Calculated properties

cubic CrGaNNb3 (P2_13, No. 198), double counting: fixed, bands: r2scan, kelvin: 600 by r2SCAN+DMFT at 600 K with a fixed double counting, paramagnetic => paramagnet's gap by DMFT 0.0 eV, lasting local moment by DMFT 1.78 μB, instantaneous local moment by DMFT 2.7 μB
rhombohedral Fe5Nb2Zr (R3m, No. 160), double counting: fixed, bands: pbesol, kelvin: 600 by PBEsol+DMFT at 600 K with a fixed double counting, paramagnetic => paramagnet's gap by DMFT 0.0 eV, mass enhancement by DMFT 2.00, electronic heat capacity coefficient γ by DMFT, per formula unit 71.7 mJ/(mol K²), paramagnet's largest lasting local moment along one axis by DMFT 0.93 μB, largest instantaneous local moment along one axis by DMFT 2.05 μB
tetragonal AsBa3GeO5Sc2V2 (I4mm, No. 107), double counting: following, bands: pbesol, kelvin: 600 by PBEsol+DMFT at 600 K, paramagnetic => paramagnet's gap by DMFT 0.0 eV, lasting local moment by DMFT 1.64 μB, instantaneous local moment by DMFT 2.41 μB
orthorhombic Cr2FeP3 (Pnma, No. 62), double counting: fixed, bands: pbesol, kelvin: 600 by PBEsol+DMFT at 600 K with a fixed double counting, paramagnetic => paramagnet's gap by DMFT 0.0 eV, mass enhancement by DMFT 2.50, electronic heat capacity coefficient γ by DMFT, per formula unit 45.8 mJ/(mol K²), paramagnet's largest lasting local moment along one axis by DMFT 1.28 μB, largest instantaneous local moment along one axis by DMFT 2.32 μB
Y2Fe3Si4 (Cmcm), double counting: fixed, bands: pbesol, kelvin: 600 by PBEsol+DMFT at 600 K with a fixed double counting, paramagnetic => paramagnet's gap by DMFT 0.0 eV, mass enhancement by DMFT 2.40, electronic heat capacity coefficient γ by DMFT, per formula unit 59.7 mJ/(mol K²), paramagnet's largest lasting local moment along one axis by DMFT 1.22 μB, largest instantaneous local moment along one axis by DMFT 2.07 μB
orthorhombic Co4GeSi (Pbam, No. 55), double counting: fixed, bands: pbesol, kelvin: 600 by PBEsol+DMFT at 600 K with a fixed double counting, paramagnetic => paramagnet's gap by DMFT 0.0 eV, mass enhancement by DMFT 1.67, electronic heat capacity coefficient γ by DMFT, per formula unit 36.1 mJ/(mol K²), paramagnet's largest lasting local moment along one axis by DMFT 0.57 μB, largest instantaneous local moment along one axis by DMFT 1.47 μB
La2Mn4GeSiC2 (Amm2), j: 0.73, double counting: fixed, bands: r2scan, kelvin: 600 by r2SCAN+DMFT at 600 K with J = 0.73 eV and a fixed double counting, paramagnetic => paramagnet's gap by DMFT 0.0 eV, paramagnet's largest lasting local moment along one axis by DMFT 1.75 μB
cubic Fe3Sn (Pm-3m, No. 221) by PBEsol+DMFT at 600 K with a fixed double counting, paramagnetic => paramagnet's gap by DMFT 0.0 eV, largest instantaneous local moment along one axis by DMFT 2.41 μB, paramagnet's largest lasting local moment along one axis by DMFT 1.97 μB
orthorhombic Al2MnO2Ru3Zr6 (Imm2, No. 44) by PBEsol+DMFT at 600 K with a fixed double counting, paramagnetic => paramagnet's gap by DMFT 0.0 eV, mass enhancement by DMFT 1.66, electronic heat capacity coefficient γ by DMFT, per formula unit 40.8 mJ/(mol K²), instantaneous local moment by DMFT 2.72 μB, lasting local moment by DMFT 1.87 μB
Ti3Pd8Zn2Sn3 (Pm-3m) by PBEsol+DMFT at 600 K with a fixed double counting, paramagnetic => paramagnet's gap by DMFT 0.0 eV, mass enhancement by DMFT 1.17, electronic heat capacity coefficient γ by DMFT, per formula unit 19.7 mJ/(mol K²), largest instantaneous local moment along one axis by DMFT 1.62 μB, paramagnet's largest lasting local moment along one axis by DMFT 0.18 μB
Fe2P-type Mn2P (P-62m), double counting: fixed, kelvin: 600 by r2SCAN+DMFT at 600 K with a fixed double counting, paramagnetic => paramagnet's gap by DMFT 0.0 eV, largest instantaneous local moment along one axis by DMFT 3.09 μB; vs measured: Mn2P (P-62m): band gap = 0 eV (a metal, no gap)
monoclinic CoPd3Se (P2_1, No. 4), double counting: fixed, bands: pbesol, kelvin: 600 by PBEsol+DMFT at 600 K with a fixed double counting, paramagnetic => paramagnet's gap by DMFT 0.0 eV, mass enhancement by DMFT 5.46, electronic heat capacity coefficient γ by DMFT, per formula unit 111.3 mJ/(mol K²), paramagnet's largest lasting local moment along one axis by DMFT 1.58 μB, largest instantaneous local moment along one axis by DMFT 1.86 μB